Relaxed structures from a DFT study of Ga on La's site in LaAlO3 (R-3c)

They can include metastable forms and reference structures, such as a clean host or a free molecule. Learned potentials proposed many of the starting structures, and made any amorphous part.

A periodic cell (Al40GaLa39O120), relaxed in r2SCAN:
200
Lattice="-2.6844 -4.6495 13.1107 8.0532 7.7492 8.7405 -13.4219 1.5498 4.3702" pbc="T T T"
O 1.545 2.525 3.203
O -2.874 -0.098 3.376
O -0.931 1.744 3.366
Ga 0.29 0.315 3.874
Al -2.643 1.482 4.386
Al -8.044 1.553 4.381
O -2.502 3.167 5.316
O 2.867 3.149 5.402
O -6.804 0.677 5.51
O -4.136 0.976 5.463
O 1.172 1.065 5.458
La -5.352 3.108 5.455
La -0.021 3.2 5.499
O -9.486 0.996 5.56
O -1.516 0.716 5.664
Al -5.359 -0.003 6.545
Al -0.047 0.024 6.603
Al 2.696 4.655 6.554
O -1.225 -1.024 7.601
O -6.644 -0.936 7.623
O -3.932 -0.687 7.596
La -7.992 1.53 7.639
O -9.281 3.619 7.612
O -3.933 3.69 7.607
O 1.416 3.695 7.609
O -1.259 3.943 7.596
O 4.094 3.946 7.6
O -6.608 3.977 7.598
O -9.374 -0.587 7.673
O -11.273 1.543 7.699
O -5.501 1.503 7.709
La -2.698 1.55 7.671
O 2.541 6.146 7.718
La 5.377 6.19 7.65
O -0.118 1.472 7.776
Al -2.679 -1.565 8.729
Al -8.062 -1.542 8.743
Al -5.366 3.099 8.739
Al -10.715 3.163 8.724
Al 0.001 3.099 8.755
O -13.331 0.311 9.449
La -10.735 -0.04 9.815
O -7.892 0.029 9.789
La -5.364 -0.01 9.846
O -2.525 0.044 9.755
O -9.55 2.173 9.826
O -6.821 2.5 9.83
La -8.036 4.667 9.828
O -5.206 4.679 9.772
La -2.68 4.662 9.839
O 0.146 4.702 9.755
La 2.702 4.658 9.835
O -1.397 6.897 9.845
O 6.611 7.081 9.782
O -1.426 -2.419 9.868
O -4.11 -2.147 9.852
La 0.002 -0.003 9.864
O -4.131 2.213 9.89
O 1.257 2.258 9.894
O -1.437 2.514 9.861
O 3.952 6.901 9.869
O 1.274 7.146 9.874
Al -8.06 1.537 10.911
Al -2.682 1.544 10.933
Al 2.679 1.543 10.92
Al -5.367 6.195 10.917
Al -0.004 6.199 10.926
Al 5.4 6.195 10.93
O -11.997 0.809 11.861
O -3.942 -3.784 11.976
La -8.04 -1.568 12.025
La -2.674 -1.589 12.015
O -9.306 0.594 11.997
O -3.914 0.56 12.034
O 1.429 0.588 11.993
O -6.608 0.878 11.966
O -1.237 0.879 11.966
La -10.739 3.107 12.023
O -8.222 3.051 12.044
La -5.368 3.1 12.022
La 0.005 3.101 12.021
O -6.646 5.247 11.968
O -1.28 5.243 11.964
O 4.058 5.248 11.959
O -3.953 5.519 11.993
O 1.394 5.497 11.995
O -5.541 7.714 12.015
La -2.699 7.743 12.023
La 2.701 7.717 12.016
O -10.844 -1.614 12.108
O -5.516 -1.598 12.078
O -0.142 -1.595 12.07
O -2.853 3.049 12.081
O 2.55 3.038 12.09
O -0.166 7.707 12.099
Al -10.738 -0.01 13.095
Al -5.371 -0.027 13.122
Al 0.002 -0.007 13.111
Al -8.062 4.647 13.093
Al -2.69 4.649 13.109
Al 2.685 4.647 13.108
Al -5.359 9.28 13.136
O -7.909 -3.048 14.121
O -2.49 -3.033 14.064
O -10.645 1.601 14.091
O -5.214 1.575 14.138
O -7.962 6.227 14.106
O -2.466 6.223 14.149
O 2.831 6.242 14.14
O -4.054 8.345 14.08
La -5.315 -3.189 14.211
La -10.718 -3.099 14.218
O -12.169 -0.601 14.204
O -6.823 -0.576 14.198
O -1.454 -0.574 14.202
La -2.69 1.546 14.193
La -8.069 1.553 14.183
O 0.165 1.581 14.152
La 2.694 1.561 14.194
O -6.793 3.778 14.218
O -1.417 3.755 14.211
O 3.969 3.804 14.224
O -9.483 4.019 14.207
O 1.274 4.038 14.232
O -4.107 4.052 14.238
La -0.003 6.204 14.202
La 5.383 6.201 14.164
La -5.403 6.261 14.207
O -4.16 -0.966 14.349
O -9.486 -0.846 14.274
Al -13.418 -1.554 15.293
Al -8.017 -1.561 15.282
Al -2.627 -1.614 15.298
Al -5.372 3.098 15.288
Al -0.003 3.105 15.287
Al -2.767 7.747 15.278
O -14.678 -2.503 16.328
O -6.479 -2.253 16.274
O -11.973 -2.233 16.343
O -6.647 2.148 16.339
O -9.323 2.364 16.317
O -3.954 2.372 16.335
O -3.957 6.705 16.283
O -6.724 6.879 16.301
O -9.258 -2.519 16.373
La -10.718 -0.007 16.387
La -5.394 0.039 16.372
La 0.012 0.029 16.371
O -1.282 2.148 16.353
O 1.408 2.436 16.367
La -2.703 4.633 16.356
O -0.183 4.64 16.419
La 2.695 4.65 16.385
La -8.051 4.663 16.364
O -8.153 -0.08 16.475
O -2.873 -0.115 16.484
O -5.501 4.55 16.499
O 5.206 4.585 16.467
Al -5.384 6.24 17.405
Al -8.05 1.556 17.471
Al -2.697 1.556 17.476
Al 2.683 1.551 17.473
O -10.548 -1.497 18.49
O 2.849 3.136 18.508
O -7.896 3.175 18.479
O -2.578 3.181 18.482
La -13.452 -1.562 18.568
O -12.172 0.659 18.612
O -6.782 0.716 18.618
O -1.416 0.718 18.611
O -9.471 0.966 18.592
O -4.091 0.964 18.618
O 1.267 0.955 18.597
La -5.369 3.125 18.567
La -0.005 3.108 18.57
O 1.264 5.318 18.592
O -4.109 5.484 18.636
O -1.408 5.591 18.607
O -6.736 5.659 18.648
Al -10.733 -0.011 19.654
Al -5.364 0.011 19.658
Al 2.688 4.642 19.663
Al -8.05 4.663 19.663
Al -2.684 4.665 19.662
O -9.336 3.691 20.698
O -3.97 3.721 20.701
O 1.417 3.7 20.721
O -6.645 3.939 20.72
O -1.273 3.928 20.711
O -10.91 1.495 20.808
O -5.502 1.495 20.829
La -8.046 1.555 20.753
La -2.679 1.567 20.773
La -5.361 6.144 20.802
Al -5.365 3.089 21.848
Al 0.008 3.096 21.851
O -9.465 2.213 22.934
O -5.211 4.691 22.868
O -6.772 2.479 22.965
La -8.056 4.64 22.965

A periodic cell (Al40GaLa39O120, charge +2), relaxed in r2SCAN:
200
Lattice="-2.6844 -4.6495 13.1107 8.0532 7.7492 8.7405 -13.4219 1.5498 4.3702" pbc="T T T"
Al 0.035 0.033 0.08
O -1.178 1.946 3.2
O -2.943 0.01 3.269
Ga -0.721 -0.003 3.325
O 1.493 2.617 3.309
Al -2.724 1.54 4.37
Al -8.067 1.566 4.384
O 1.231 0.799 5.222
O -1.356 0.462 5.259
O -6.76 0.658 5.427
O -2.453 3.056 5.434
La -0.027 3.145 5.42
O -4.066 0.91 5.512
La -5.381 3.108 5.453
O -9.48 0.978 5.615
O 2.871 3.069 5.558
Al -0.064 -0.089 6.541
Al -5.375 -0.004 6.555
Al -2.692 4.645 6.55
Al 2.678 4.667 6.571
O -0.136 1.578 7.444
O -6.702 -0.89 7.603
O -1.342 -0.852 7.642
La -7.988 1.535 7.645
O -9.379 3.628 7.562
O -3.969 3.72 7.605
O 1.406 3.768 7.64
La 5.353 6.223 7.622
O -4.015 -0.672 7.688
O -9.415 -0.526 7.715
O -5.526 1.543 7.651
La -2.718 1.54 7.67
O -6.669 3.997 7.66
O -1.291 4.015 7.657
O 4.094 4.071 7.718
O -12.177 1.641 8.258
Al -8.079 -1.535 8.739
Al -5.377 3.101 8.735
Al -0.006 3.102 8.697
Al -2.711 -1.556 8.752
Al -10.707 3.28 8.752
O -9.573 2.103 9.666
O -1.405 -2.448 9.799
La -10.79 -0.068 9.847
O -7.878 -0.011 9.845
La -5.374 -0.013 9.849
O -2.564 -0.009 9.84
La -0.031 -0.01 9.838
O -4.107 2.19 9.809
O 1.26 2.159 9.768
O -1.412 2.408 9.773
O -6.81 2.463 9.837
La -2.686 4.644 9.824
O 0.16 4.635 9.83
O -5.213 4.658 9.819
La 2.659 4.664 9.825
O -1.407 6.841 9.805
O 4.01 6.832 9.766
O -4.084 -2.227 9.877
La -8.005 4.679 9.858
O 1.287 7.104 9.874
O -13.218 -0.153 10.027
O 6.776 7.257 10.104
Al -8.086 1.541 10.898
Al -2.7 1.541 10.916
Al 2.664 1.545 10.926
Al -0.017 6.192 10.922
Al 5.343 6.207 10.938
Al -5.371 6.205 10.952
La -2.708 -1.554 12.028
O -0.187 -1.56 12.03
O -10.947 -1.532 11.987
La -8.075 -1.545 12.01
O -5.551 -1.539 12.006
O -3.976 0.648 12.021
O 1.386 0.633 11.981
O -9.358 0.659 11.98
O -6.668 0.932 12.038
O -1.283 0.915 12.009
O -12.025 0.992 12.037
O -8.286 3.12 11.951
La -5.379 3.096 12.016
O -2.855 3.099 11.98
La -0.023 3.093 11.999
O 2.488 3.1 11.997
O -6.664 5.277 11.981
O -1.283 5.271 11.97
O 4.111 5.269 12.002
O -3.971 5.557 12.037
O 1.4 5.562 12.035
La -2.7 7.758 11.986
La 2.642 7.759 12.014
O -4.02 -3.782 12.096
La -10.727 3.116 12.097
O -5.574 7.739 12.124
O -0.205 7.746 12.058
Al -10.757 0.012 13.097
Al -5.389 0.004 13.113
Al -0.015 0.016 13.104
Al -2.684 4.631 13.085
Al 2.673 4.638 13.1
Al -8.05 4.67 13.111
O -2.419 -2.985 14.077
O -6.803 3.712 14.145
O -1.414 3.714 14.15
O -7.884 -3.111 14.215
La -5.392 -3.068 14.18
O -9.474 -0.919 14.158
O -4.129 -0.932 14.219
O -12.154 -0.629 14.218
O -6.8 -0.641 14.205
O -1.427 -0.564 14.223
La -8.061 1.54 14.186
O -5.223 1.547 14.218
La -2.71 1.545 14.188
La 2.673 1.543 14.197
O -10.56 1.55 14.206
O 0.178 1.565 14.191
O 3.939 3.731 14.182
O -9.472 4.024 14.208
O -4.101 4.004 14.209
O 1.269 4.014 14.217
La 5.319 6.137 14.234
La -5.345 6.237 14.229
O -2.461 6.16 14.157
La 0.038 6.18 14.177
O 2.831 6.2 14.193
O -3.981 8.427 14.197
O -7.79 6.235 14.252
Al -2.687 7.595 15.199
Al -13.438 -1.554 15.284
Al -2.654 -1.582 15.286
Al -8.066 -1.549 15.284
Al -5.398 3.123 15.28
Al -0.023 3.114 15.274
O -14.731 -2.487 16.318
O -1.325 2.194 16.344
O -5.611 4.718 16.33
O -3.914 6.766 16.34
O -9.344 -2.461 16.354
O -12.044 -2.201 16.42
O -6.626 -2.159 16.407
La -10.747 0.002 16.379
O -8.239 0.007 16.37
O -2.941 -0.033 16.399
La -5.411 0.056 16.363
La -0.009 0.084 16.35
O -6.678 2.219 16.37
O -9.356 2.464 16.41
O -4.008 2.478 16.426
O 1.367 2.465 16.416
La -8.081 4.603 16.396
La -2.704 4.6 16.392
La 2.658 4.646 16.4
O 5.19 4.643 16.382
O -0.213 4.685 16.356
O -6.575 7.358 16.524
Al -8.075 1.544 17.481
Al -2.711 1.541 17.482
Al 2.668 1.552 17.483
Al -5.358 6.234 17.49
La -13.447 -1.511 18.508
O -10.55 -1.531 18.544
O -6.774 0.617 18.535
O -1.404 0.616 18.525
O -4.096 5.218 18.507
O 1.281 5.294 18.523
O -6.814 5.528 18.544
O -12.15 0.655 18.552
O -9.465 0.91 18.598
O -4.1 0.904 18.601
O 1.279 0.905 18.607
O -7.908 3.078 18.584
La -5.397 3.105 18.573
O -2.506 3.07 18.588
La -0.016 3.113 18.578
O 2.832 3.096 18.578
O -1.411 5.538 18.588
Al -10.75 -0.01 19.649
Al -8.078 4.632 19.664
Al -2.707 4.632 19.661
Al 2.664 4.646 19.669
O -0.203 1.578 20.743
O -9.368 3.73 20.733
O -3.995 3.738 20.729
O 1.358 3.764 20.716
O -10.931 1.516 20.783
O -5.571 1.543 20.767
La -8.07 1.552 20.757
La -2.705 1.554 20.755
O -6.68 3.996 20.782
O -1.319 4.028 20.805
La -5.403 6.164 20.769
Al -0.014 3.11 21.846
Al -5.386 3.098 21.851
O -9.455 2.214 22.945
O -5.196 4.647 22.939
La -2.695 4.653 22.936
O -6.784 2.482 23
La -8.076 4.656 22.965

A periodic cell (Al40GaLa39O120, charge -2), relaxed in r2SCAN:
200
Lattice="-2.6844 -4.6495 13.1107 8.0532 7.7492 8.7405 -13.4219 1.5498 4.3702" pbc="T T T"
Al -0.001 0 0.019
La -5.367 0.001 3.278
O -2.893 -0.001 3.278
Ga 0 -0.001 3.283
O -1.331 2.301 3.275
O 1.446 2.5 3.275
Al -8.056 1.549 4.37
Al -2.665 1.543 4.363
La -2.635 -1.522 5.424
La -0.001 3.043 5.422
O -6.787 0.63 5.457
O -1.46 0.683 5.542
O -9.456 0.896 5.454
O -4.113 0.919 5.462
O 1.321 0.926 5.545
O -7.884 3.095 5.466
La -5.359 3.091 5.461
O -2.545 3.109 5.472
O 2.851 3.106 5.456
Al 0.001 0 6.536
Al -10.754 0.012 6.562
Al -5.363 -0.001 6.552
Al 2.679 4.644 6.55
O -6.626 -0.919 7.645
O -9.304 -0.659 7.637
La -8.079 1.549 7.646
La -2.677 1.549 7.639
O -5.527 1.55 7.649
O -6.627 4.019 7.65
O -1.26 4.014 7.647
O 4.105 4.007 7.639
O -1.263 -0.907 7.663
O -3.946 -0.632 7.65
O -10.762 1.547 7.65
O -0.155 1.546 7.67
O -3.948 3.743 7.655
O 1.426 3.732 7.65
O -9.305 3.755 7.659
La 5.375 6.198 7.655
Al -8.055 -1.55 8.742
Al -2.684 -1.546 8.736
Al -10.753 3.084 8.734
Al -5.37 3.1 8.741
Al 0.004 3.1 8.738
O -1.422 -2.463 9.828
O -4.111 -2.179 9.828
La -10.783 0.029 9.795
O -7.884 0.003 9.828
La -5.368 0.008 9.83
O -2.523 0.008 9.831
La -0.001 -0.003 9.822
O -9.456 2.203 9.847
O -4.109 2.192 9.839
O 1.262 2.184 9.842
O -6.786 2.467 9.838
O -1.422 2.474 9.841
La -8.064 4.641 9.829
La -2.687 4.649 9.833
O -5.207 4.65 9.835
O 0.167 4.65 9.831
La 2.697 4.652 9.836
O -1.42 6.825 9.822
O 3.935 6.832 9.832
O 1.259 7.117 9.828
O 6.59 7.07 9.751
O -13.277 -0.057 9.913
Al -5.37 -3.1 10.927
Al -8.052 1.549 10.927
Al -2.686 1.552 10.926
Al -5.37 6.199 10.928
Al -0.001 6.199 10.922
Al 5.388 6.208 10.931
O -3.948 -3.741 11.997
O -10.904 -1.555 12.024
O -5.533 -1.551 12.019
La -2.686 -1.556 12.025
La -13.425 -1.542 12.01
La -8.052 -1.548 12.019
O -0.167 -1.549 12.015
O -9.314 0.632 12.017
O -3.95 0.639 12.01
O 1.426 0.628 12.019
O -12.004 0.909 12.04
O -6.631 0.912 12.018
O -1.261 0.919 12.02
La -10.74 3.095 12.01
O -8.204 3.097 12.03
La -5.371 3.11 12.028
O -2.85 3.1 12.022
La 0 3.1 12.018
O 2.515 3.097 12.024
O -6.631 5.287 12.019
O -1.264 5.28 12.013
O 4.082 5.287 12.004
O -3.946 5.562 12.015
O 1.414 5.563 12.02
O -0.163 7.748 12.009
O -5.525 7.751 11.998
La -2.692 7.752 12.026
Al -10.736 -0.003 13.108
Al -5.369 0.001 13.11
Al 0.001 -0.007 13.111
Al -8.053 4.651 13.112
Al -2.69 4.651 13.115
Al 2.685 4.655 13.111
O -2.542 -3.041 14.119
O -4.048 8.372 14.121
O -7.882 -3.097 14.2
La -5.319 -3.125 14.242
O -9.473 -0.92 14.198
O -4.102 -0.888 14.192
O -12.155 -0.638 14.215
O -6.791 -0.626 14.209
O -1.419 -0.623 14.206
O -10.57 1.546 14.208
La -2.685 1.535 14.209
La 2.691 1.55 14.2
La -8.051 1.554 14.21
O -5.208 1.561 14.195
O 0.172 1.553 14.199
O -6.793 3.74 14.211
O -1.421 3.729 14.202
O 3.946 3.731 14.201
O -9.477 4.015 14.209
O -4.111 4.024 14.206
O 1.262 4.021 14.205
O -7.917 6.195 14.19
O -2.513 6.192 14.204
La -0.01 6.206 14.206
O 2.858 6.199 14.202
La -5.374 6.254 14.244
Al -13.424 -1.55 15.3
Al -8.052 -1.552 15.294
Al -2.688 -1.572 15.301
Al -10.735 3.098 15.298
Al -5.366 3.102 15.297
Al 0.005 3.1 15.296
O -14.692 -2.462 16.367
O -9.328 -2.462 16.38
O -12.006 -2.186 16.396
O -6.656 -2.188 16.4
La -10.745 -0.01 16.393
O -8.224 0 16.388
La -5.354 -0.022 16.389
O -2.828 0.014 16.379
La 0.001 -0.006 16.387
O -6.631 2.183 16.387
O -1.251 2.185 16.391
O -9.317 2.463 16.392
O -3.938 2.458 16.383
O 1.433 2.47 16.382
O -5.515 4.629 16.404
O -0.156 4.643 16.394
La -8.038 4.674 16.389
La -2.684 4.651 16.39
La 2.694 4.659 16.382
O 5.207 4.651 16.387
O -3.923 6.793 16.386
O -6.699 6.995 16.389
Al -8.053 1.549 17.479
Al -2.68 1.544 17.481
Al 2.686 1.552 17.477
Al -5.37 6.219 17.475
La -13.47 -1.584 18.612
O -12.163 0.623 18.57
O -6.798 0.636 18.576
O -1.43 0.626 18.575
O -9.48 0.914 18.571
O -4.111 0.92 18.571
O 1.255 0.919 18.564
O -7.894 3.094 18.578
La -5.371 3.109 18.565
O -2.513 3.096 18.575
La 0.005 3.099 18.572
O 2.845 3.103 18.563
O -4.102 5.273 18.571
O 1.259 5.285 18.576
O -6.785 5.541 18.586
O -1.423 5.573 18.577
Al -10.74 -0.002 19.664
Al -5.368 0.001 19.665
Al -8.051 4.651 19.668
Al -2.682 4.655 19.664
La -2.682 1.541 20.75
O -10.892 1.558 20.75
La -8.053 1.55 20.758
O -5.53 1.548 20.757
O -0.164 1.548 20.755
O -9.312 3.736 20.757
O -3.942 3.728 20.756
O 1.422 3.729 20.75
O -6.631 4.009 20.764
O -1.258 4.019 20.758
Al -5.367 3.098 21.85
Al 0.006 3.103 21.851
O -9.478 2.183 22.938
O -6.79 2.458 22.938
O -5.2 4.644 22.946
La -2.687 4.648 22.943
La -8.051 4.65 22.954

A periodic cell (Al40GaLa39O120, charge -1, atomic moments summing to 0.8 μB), relaxed in r2SCAN:
200
Lattice="-2.6844 -4.6495 13.1107 8.0532 7.7492 8.7405 -13.4219 1.5498 4.3702" pbc="T T T"
Al -0.02 0.011 0.029
La -5.37 0.024 3.271
O -2.91 0.021 3.27
O 1.43 2.533 3.287
Al -8.071 1.567 4.378
Al -2.657 1.552 4.352
La -2.669 -1.479 5.427
La -5.353 3.105 5.448
La -0.028 3.055 5.399
O 2.88 3.123 5.446
O -6.801 0.647 5.463
O -1.468 0.712 5.547
O -4.119 0.923 5.461
O -9.486 0.965 5.516
O -2.568 3.126 5.47
O 1.301 1.002 5.582
Al -5.37 0.01 6.549
Al -0.003 0.041 6.534
Al 2.672 4.654 6.55
O -1.252 -0.954 7.6
O -6.637 -0.903 7.642
O -3.947 -0.626 7.637
La -8.036 1.564 7.646
La -2.689 1.572 7.634
O -9.35 3.679 7.612
O 1.414 3.729 7.637
O -3.969 3.76 7.648
O -1.277 4.014 7.648
O -9.336 -0.615 7.664
O -11.052 1.504 7.711
O -0.178 1.532 7.708
O -5.535 1.56 7.651
O -6.658 4.018 7.66
O 4.097 4.025 7.655
La 5.365 6.219 7.651
Ga -13.109 0.999 7.822
Al -8.055 -1.539 8.741
Al -2.687 -1.541 8.724
Al -10.793 3.102 8.744
Al -5.377 3.114 8.743
Al -0.006 3.109 8.739
O -13.22 0.098 9.71
O 6.556 7.095 9.719
O -1.422 -2.448 9.823
O -4.115 -2.157 9.827
O -7.891 0.007 9.834
La -5.366 0.011 9.834
O -2.509 0.026 9.797
La -0.005 0.009 9.826
O -9.473 2.181 9.807
O -4.111 2.206 9.831
O 1.257 2.204 9.846
O -6.79 2.472 9.841
La -8.069 4.656 9.831
O -5.214 4.663 9.832
La -2.691 4.66 9.833
O 0.165 4.671 9.818
La 2.69 4.664 9.833
O -1.432 6.847 9.834
O 3.918 6.828 9.839
O 1.244 7.142 9.84
La -10.695 0.004 9.872
O -1.426 2.501 9.857
Al -5.373 -3.09 10.925
Al -8.055 1.559 10.925
Al -2.689 1.564 10.92
Al 2.674 1.556 10.925
Al -5.378 6.21 10.917
Al -0.008 6.21 10.925
Al 5.395 6.242 10.922
O -3.946 -3.731 11.979
O -10.903 -1.556 12.031
La -8.036 -1.557 12.036
La -13.427 -1.549 12.042
O -5.539 -1.542 12.018
La -2.699 -1.546 12.024
O -0.175 -1.547 12.022
O -9.325 0.636 12.008
O -3.96 0.644 11.988
O 1.412 0.64 12.015
O -12.016 0.884 12.007
O -6.642 0.922 12.022
O -1.271 0.921 12.014
La -10.755 3.112 12.014
O -8.23 3.106 12.014
La -5.374 3.109 12.021
O -2.864 3.105 12.03
La -0.005 3.106 12.014
O 2.523 3.109 12.024
O -6.64 5.293 12.014
O -1.262 5.276 12.009
O 4.135 5.288 12.029
O -3.948 5.573 12.014
O 1.427 5.574 12.011
O -0.193 7.748 12.044
O -5.527 7.753 12
La -2.707 7.767 12.013
Al -10.743 0.003 13.115
Al -5.372 0.009 13.107
Al -0.009 0.002 13.11
Al -8.062 4.658 13.11
Al -2.689 4.657 13.111
Al 2.692 4.664 13.111
O -2.557 -3.025 14.109
La -10.742 -3.092 14.208
O -7.884 -3.084 14.193
O -9.475 -0.902 14.198
O -4.1 -0.867 14.183
O -12.16 -0.63 14.217
O -6.795 -0.612 14.213
O -1.422 -0.62 14.208
La -2.694 1.534 14.205
O -10.588 1.561 14.191
La -8.059 1.554 14.206
O -5.205 1.575 14.186
O 0.157 1.564 14.195
La 2.675 1.558 14.206
O -6.797 3.741 14.194
O -1.431 3.743 14.205
O 3.935 3.738 14.207
O -9.477 4.02 14.213
O -4.115 4.049 14.217
O 1.255 4.033 14.199
O -7.898 6.196 14.219
La -5.393 6.23 14.182
O -2.501 6.211 14.2
La 0.008 6.207 14.194
O 2.844 6.211 14.199
O -4.093 8.374 14.157
La -5.298 -3.114 14.26
Al -2.7 -1.578 15.309
Al -13.432 -1.541 15.305
Al -8.059 -1.543 15.294
Al -5.378 3.109 15.292
Al -0.003 3.112 15.291
Al -2.685 7.753 15.279
O -14.697 -2.465 16.371
O -9.345 -2.464 16.365
O -4.039 -2.311 16.381
O -12.02 -2.188 16.397
O -6.675 -2.179 16.405
La -10.755 -0.002 16.4
O -8.239 0.007 16.396
La -5.36 -0.021 16.38
O -2.838 0.039 16.372
La -0.023 0.013 16.389
O -6.645 2.188 16.371
O -1.266 2.216 16.391
O -9.328 2.47 16.388
O -3.955 2.484 16.389
O 1.42 2.477 16.378
O -5.556 4.649 16.401
La -2.679 4.642 16.378
O 5.188 4.644 16.402
La -8.077 4.651 16.377
O -0.171 4.668 16.383
La 2.689 4.663 16.384
O -3.981 6.846 16.355
O -6.579 7.165 16.358
Al -8.06 1.562 17.477
Al -2.69 1.558 17.479
Al 2.673 1.556 17.477
Al -5.383 6.168 17.48
La -13.511 -1.546 18.607
O -10.552 -1.528 18.556
O -12.168 0.636 18.569
O -1.434 0.643 18.572
O -6.801 0.667 18.576
O -9.482 0.944 18.59
O -4.117 0.929 18.572
O 1.249 0.942 18.578
O -7.884 3.132 18.553
La -5.376 3.087 18.569
O -2.533 3.116 18.566
La -0.002 3.109 18.577
O 2.842 3.117 18.551
O -4.114 5.318 18.575
O 1.258 5.294 18.57
O -6.795 5.629 18.583
O -1.425 5.571 18.578
Al -10.758 -0.003 19.66
Al -5.378 0.011 19.664
Al -8.06 4.669 19.663
Al -2.688 4.654 19.669
O -9.323 3.721 20.743
O -3.952 3.736 20.748
O 1.414 3.735 20.746
O -6.631 4.024 20.742
O -10.93 1.537 20.771
La -2.688 1.542 20.751
La -8.065 1.555 20.754
O -5.535 1.557 20.758
O -0.181 1.553 20.764
O -1.265 4.018 20.757
Al -5.375 3.106 21.844
Al 0 3.11 21.856
O -9.487 2.191 22.936
O -6.797 2.476 22.934
O -5.213 4.666 22.927
La -8.066 4.66 22.958

A periodic cell (Al16GaLa15O48, charge +2), relaxed in HSE06:
80
Lattice="-5.3688 3.0997 8.7405 -5.3688 -3.0997 -8.7405 0 -6.1993 8.7405" pbc="T T T"
Ga -6.068 -3.099 -5.399
O -4.108 -2.973 -4.826
O -6.703 -2.649 -3.491
O -4.115 -2.305 -3.516
O -5.09 -4.8 -3.094
Al -5.403 -3.198 -2.203
O -5.53 -1.534 -1.256
La -5.371 -6.232 -1.075
O -6.667 -4.004 -1.131
O -3.928 -3.622 -1.057
La -8.046 -1.551 -1.11
La -2.637 -1.521 -1.058
Al -8.032 -4.674 -0.004
O -4.998 -7.648 0.984
O -9.284 -0.902 1.013
O -3.984 -0.915 0.962
O -6.737 -5.622 1.052
O -4.035 -5.179 1.124
O -7.781 -3.165 1.069
La -5.317 -3.126 1.051
O -2.36 -3.029 1.121
O -6.71 -0.639 1.202
O -1.21 -0.489 1.397
Al -8.026 -1.717 2.076
Al -5.299 -6.236 2.166
Al -2.675 -1.527 2.189
O -6.541 -7.352 3.184
La -2.674 -4.588 3.245
O -9.288 -2.539 3.185
O -3.989 -2.455 3.188
O -3.876 -6.64 3.345
La -8.063 -4.663 3.259
O -5.625 -4.639 3.253
La -5.321 -0.001 3.275
O -2.924 0.012 3.264
O -6.726 -2.061 3.365
O -1.219 -1.953 3.446
Al -2.64 -7.568 4.369
Al -10.69 -3.063 4.383
Al -5.373 -3.088 4.361
Al -2.707 1.539 4.375
O -6.844 0.576 5.295
O -7.761 -6.258 5.435
La -5.354 -6.138 5.419
O -9.384 -4.085 5.359
O -4.035 -4.01 5.369
O -6.713 -3.76 5.516
O -1.362 -3.787 5.497
La -8.067 -1.618 5.487
La -2.699 -1.623 5.513
O -5.146 -1.55 5.456
O -4.072 0.94 5.541
O -2.472 -6.241 5.552
Al -8.028 -4.669 6.534
Al -2.674 -4.653 6.562
Al -5.369 -0.016 6.557
O -9.347 -5.609 7.528
O -4 -5.531 7.569
O -8.253 -3.103 7.634
La -5.362 -3.093 7.647
O -2.865 -3.095 7.626
O -6.667 -0.913 7.569
O -6.681 -5.298 7.709
O -3.977 -0.633 7.707
O -5.599 1.541 7.704
O -1.315 -5.312 7.77
Al -5.34 -6.183 8.71
Al -8.016 -1.52 8.72
Al -10.662 -6.162 8.824
La -8.014 -4.611 9.738
O -5.14 -4.649 9.823
La -2.676 -4.62 9.803
O -6.728 -2.46 9.75
La -5.306 0.015 9.84
O -4.044 -2.19 9.878
Al -5.359 -3.094 10.899
O -6.7 -4.12 11.9
O -5.607 -1.527 11.989
O -3.972 -3.713 12.079
La -5.326 -3.056 14.235

A periodic cell (Al16GaLa15O48), relaxed in HSE06:
80
Lattice="-5.3688 3.0997 8.7405 -5.3688 -3.0997 -8.7405 0 -6.1993 8.7405" pbc="T T T"
Al -5.371 -3.109 -8.708
Ga -5.055 -2.755 -4.846
Al -8.007 -1.613 -4.347
O -5.309 -4.297 -3.693
O -4.202 -1.993 -3.264
O -6.889 -2.341 -3.033
Al -5.423 -3.07 -2.116
O -3.947 -3.871 -1.294
O -6.589 -4.162 -1.118
La -8.088 -1.537 -1.052
La -2.682 -1.54 -1.084
La -5.342 -6.256 -1.044
O -5.493 -1.659 -0.888
Al -2.702 -4.649 -0.008
Al -5.376 0.009 0.034
O -5.167 -7.667 0.948
O -2.648 -3.011 0.916
O -7.828 -3.06 1.008
O -9.422 -0.912 0.975
O -1.454 -0.65 1.048
O -4.163 -5.195 1.096
La -5.371 -3.078 1.146
O -4.105 -0.773 1.189
O -6.798 -0.536 1.238
O -6.851 -5.62 1.257
Al -5.316 -6.256 2.201
Al -8.148 -1.538 2.176
Al -2.655 -1.545 2.191
O -9.363 -2.587 3.14
O -1.362 -2.475 3.143
O -3.815 -6.779 3.196
La -8.105 -4.624 3.234
O -4.033 -2.531 3.2
La -2.664 -4.606 3.273
O -6.723 -2.185 3.31
La -5.296 -0.028 3.294
O -6.287 -7.565 3.383
O -5.591 -4.756 3.399
O -2.844 -0.143 3.441
O -8.59 -0.007 3.36
Al -0.019 -3.044 4.297
Al -2.645 -7.662 4.366
Al -5.386 -3.086 4.389
O -7.904 -6.079 5.272
O -2.462 -6.094 5.374
O -5.207 -1.478 5.383
La -5.407 -6.077 5.513
O -4.077 -3.925 5.502
O -9.454 -3.752 5.537
La -8.05 -1.568 5.457
La -2.672 -1.528 5.475
O -6.878 0.646 5.474
O -4.152 1.006 5.463
O -6.746 -3.674 5.565
O -1.364 -3.592 5.552
Al -5.378 0.004 6.541
Al -8.051 -4.623 6.556
Al -2.667 -4.623 6.568
O -9.348 -5.593 7.525
O -3.962 -5.628 7.591
O -6.656 -5.421 7.597
O -1.269 -5.343 7.612
O -6.631 -0.973 7.612
O -3.919 -0.683 7.582
La -5.35 -3.071 7.681
O -5.556 1.496 7.67
O -8.156 -3.19 7.792
O -2.856 -3.179 7.775
Al -2.688 -1.572 8.76
O -5.231 -4.538 9.697
La -2.645 -4.727 9.832
La -5.418 0.074 9.824
La -8.065 -4.647 9.859
O -4.15 -2.069 9.866
O -6.824 -2.351 9.951
Al -5.345 -3.104 10.922
O -3.78 -3.856 11.864
O -6.567 -4.154 11.979
O -5.457 -1.704 12.2
La -5.343 -3.068 14.235
